Computed values

Mg1 O2 Zn1 (R3m), (10-10) in-plane biaxial strain of +2%
functional: GW (G0W0 from PBE)
calculated band gap: 3.03 eV
measured: Mg0.5Zn0.5O (alloy): band gap 4.5 eV (film)

Pt1 S4 Zr1, two-dimensional (2D) nanosheet, uniaxially strained in-plane by -1%, normal to a shortest lattice vector
functional: HSE06@PBE
electron affinity: 4.88 eV

Cl2 Cu2 P2 Sn1 (Fmm2), under uniaxial strain of +1.2% in the [001] direction
functional: PBE+D3(BJ)
volume: 20.7 Å³ per atom

Cu3 Ni3 Sn2 (Pmm2)
functional: r2SCAN+rVV10
density of states within about 0.2 eV of the Fermi level: 0.492 states/eV per atom

As3 Cl3 Pb2 Sr2 (Cm)
functional: optB88-vdW
remark: doubtful: so small a gap may close between the k-points
calculated band gap: 0.03 eV

TaRePb2Si2 (C2/m)
functional: DFT (r2SCAN)
density of states within about 0.2 eV of the Fermi level: 0.298 states/eV per atom

La2 O6 Sc1 Ti1 (P4/mmm), P = 8 GPa
functional: DFT (PBE)
density of states within about 0.2 eV of the Fermi level: 0.405 states/eV per atom
spin polarisation near the Fermi level: 10.89 %

Pb1 S2 Zn1 (I4/mcm)
functional: DFT (r2SCAN)
volume: 21.0 Å³ per atom

PbMgSSe (P3m1)
functional: PET-MAD-S 1.6 (machine-learned potential)
formation energy: -1.05 eV per atom

α-GeTe (R3m), P = 3 GPa
functional: DFT (r2SCAN)
change in volume: -7.311 %

Ag2 Hf2 O5 (P4/mmm)
functional: revTPSS
remark: doubtful
density of states within about 0.2 eV of the Fermi level: 0.059 states/eV per atom

Cr2 F8 In1 Li1 (I422), (001) in-plane biaxial strain of +2.4%
functional: DFT (PBE)
strain normal to the (001) plane: -1.164 %

Al1 B1 P2 (Pm), under uniaxial strain of +1% in the [001] direction
functional: DFT (LDA)
electron effective mass: 0.36 electron masses

Hf1 Se6 V1 Zr1, two-dimensional (2D) nanosheet
functional: DFT (PBE)
density of states within about 0.2 eV of the Fermi level: 0.537 states/eV per atom
spin polarisation near the Fermi level: 84.38 %
largest spin moment on one atom: 1.255 μB

S2 Sc2 Se1 (P-3m1)
functional: PBE+D3(BJ)
lattice constant a: 4.003 Å
lattice constant c: 9.721 Å
density: 2.869 g/cm³
mean distance to the nearest neighbour: 2.450 Å

Cu3 Na1 O2 (R-3m)
functional: DFT (PBEsol)
volume: 14.3 Å³ per atom

Sc5AlN6 (P31m)
functional: vdW-DF-cx
remark: doubtful: it includes the strain energy of another functional's geometry
formation energy: -2.07 eV per atom

Al1 As6 Ga2 In3 (C2)
functional: r2SCAN+D3(BJ)
volume: 25.1 Å³ per atom

O3 Si1 Zn1 (C2/m), P = 6 GPa
functional: DFT (PBE)
volume: 10.0 Å³ per atom
measured: O3 Si1 Zn1 (C2/c) at ambient pressure: volume 11.05 Å³/atom (diffraction)

HfZrTi2Ir4Si4 (Pm), +4.5% shear strain between [100] and [010]
functional: DFT (PBE)
density of states within about 0.4 eV of the Fermi level: 0.601 states/eV per atom
energy relative to the unstrained cell: 10.86 meV/atom
shear stress: 5.036 GPa

2H-Si, uniaxial ε_[1-100] = +2.4%, ε⊥ = 0
functional: modified Tersoff (force field)
lowest optical phonon at the zone centre (negative if imaginary): 184.2 cm⁻¹

Cu2ZnPbO4 (P-3m1)
functional: SevenNet-l3i5 (machine-learned potential)
lowest optical phonon at the zone centre (negative if imaginary): 27.60 cm⁻¹

S5 Se3 Sn4 (Cm)
functional: PBE+D3(BJ)
hole mass (harmonic mean over directions): 0.585 m_e

CdBr2, sheet, +0.75% biaxial strain in its plane
functional: DFT (PBEsol)
calculated smallest direct gap: 3.316 eV

Ge1 Si3 Sn4 (Pmm2), (010) biaxial strain, ε∥ = +2.4%, ε⊥ = 0
functional: GFN1-xTB (tight binding)
energy relative to the unstrained cell: 13.84 meV/atom
mean in-plane stress, positive in tension: 3.173 GPa

Co3 Cu1 Ni2 (P-3m1)
functional: DFT (PBE)
lattice constant a: 2.494 Å
lattice constant c: 12.28 Å
density: 8.979 g/cm³
mean distance to the nearest neighbour: 2.484 Å

Se6 Ta1 Te2 W3 (P-6m2)
functional: rev-vdW-DF2
density of states within about 0.4 eV of the Fermi level: 0.233 states/eV per atom

Al1 As1 B1 N1 (Pmm2), at the lattice parameters of AlBNP
functional: PBE+D3(BJ)
mean distance to the nearest neighbour: 1.664 Å
mean distance from the As site to its first shell of neighbours: 1.929 Å

Al1 C2 Zr1 (P4/mmm)
functional: PET-OMAD-S (machine-learned potential)
elastic constant C44: 72.46 GPa
Poisson's ratio (Hill average): 0.272
longitudinal speed of sound in a polycrystal: 8.079 km/s
transverse speed of sound in a polycrystal: 4.524 km/s
elastic Debye temperature: 664.1 K

Bi1 Lu1 O6 Sc2 (P4/mmm)
functional: DFT (PBEsol)
remark: doubtful
hole mass (harmonic mean over directions): 1.858 m_e

Ag1 La1 O6 Ti2 (P4/mmm)
functional: MACE-MPA-0 (machine-learned potential)
elastic constant C44: 72.00 GPa
Poisson's ratio (Hill average): 0.313
longitudinal speed of sound in a polycrystal: 7.087 km/s
transverse speed of sound in a polycrystal: 3.695 km/s
elastic Debye temperature: 536.7 K

Cd1 O2 Sn1 (P4/nmm)
functional: DFT (LDA)
hole mass (harmonic mean over directions): 0.679 m_e